Computed values

crystal & symmetry & case & functional & volume [Å³/atom] & observed \\
\hline
NaPbLaBr6 & P3 & - & r²SCAN & 29.3 & - \\
antifluorite magnesium methanide & - & uniaxial strain ∥ [111]: -2% & PET-OMat-S (machine-learned potential) & 13.5 & - \\
Au$_6$CdBi & Pmm2 & - & PET-OMat-S (machine-learned potential) & 19.9 & - \\
Nb$_2$CrFe$_3$ & P6$_3$/mmc & - & PET-OMat-S (machine-learned potential) & 13.1 & - \\
ScPb$_2$TaO$_6$ & P4/mbm & - & SevenNet-0 (machine-learned potential) & 13.7 & - \\
CrMoN$_2$ & P4/mmm & P = 3 GPa & PBEsol & 9.2 & - \\
InSbTe2 & C2/m & - & SOGGA & 35.5 & - \\
TaPd$_5$Si & P4/mmm & - & optB88-vdW & 15.7 & - \\
Mg$_3$Nb$_6$O$_{11}$ & P$\bar{3}$m1 & biaxially strained by +0.75% in the (10$\bar{1}$0) plane & PET-OMat-S (machine-learned potential) & 12.4 & unstrained Mg3Nb6O11 (P-3m1): volume 11.80 Å³/atom (diffraction) \\
V$_2$SnPt$_2$Te$_{10}$ & Cm & - & r²SCAN+D3(BJ) & 26.9 & - \\
InB$_2$As$_3$ & P6$_3$mc & - & PET-OMat-S (machine-learned potential) & 18.7 & - \\
Ta$_3$Mo$_5$ & Imm2 & P = 2 GPa & r²SCAN+rVV10 & 16.1 & - \\
ordered HgS$_{0.2}$Te$_{0.8}$ & Imm2 & biaxially strained by +2% in the (010) plane & PBEsol & 33.4 & - \\
Tl$_2$SeCl$_4$Br$_2$ & I4/mmm & - & HSE06 & 29.8 & - \\
C$_2$F$_3$N & P2$_1$/c & P = 1.5 GPa & r²SCAN+D3(BJ) & 12.7 & - \\
zirconium(IV) telluride (ZrTe$_2$) & P$\bar{3}$m1 & - & r²SCAN & 32.5 & - \\
HfMnRhCo & F$\bar{4}$3m & - & WC & 14.3 & - \\
CuAg3Hg2Si2S8 & P1 & at 0.5 GPa & HSE06 & 21.6 & - \\
La$_5$AgS$_8$ & I$\bar{4}$ & biaxially strained by +1.6% in the (100) plane & r²SCAN & 24.2 & - \\
Ag$_2$Al$_3$ & P$\bar{3}$m1 & - & HSE06 & 17.9 & - \\
BaRu$_2$Ge$_2$ & Fddd & P = 6 GPa & BEEF-vdW & 20.9 & - \\
33R-carborundum & - & P = 4 GPa & r²SCAN & 10.1 & SiC (P3m1) at ambient pressure: volume 10.34 Å³/atom (diffraction) \\
Nb4Ga2BC & P-3m1 & - & PET-OMAD-S (machine-learned potential) & 14.5 & - \\
ordered Hf$_{0.25}$Zr$_{0.75}$O$_2$ & P1 & - & PET-OMAD-S (machine-learned potential) & 11.1 & - \\